PBEsol gives post-aragonite SrCO3 [Pmmn] a V/N of 11.5 Å³/atom. When SrCO3 (Pnma) is measured, the volume is 12.84 Å³/atom (diffraction).
rSCAN gives Nb<sub>2</sub>PtCo<sub>3</sub> [#166] a computed energy gap of 0.00 eV.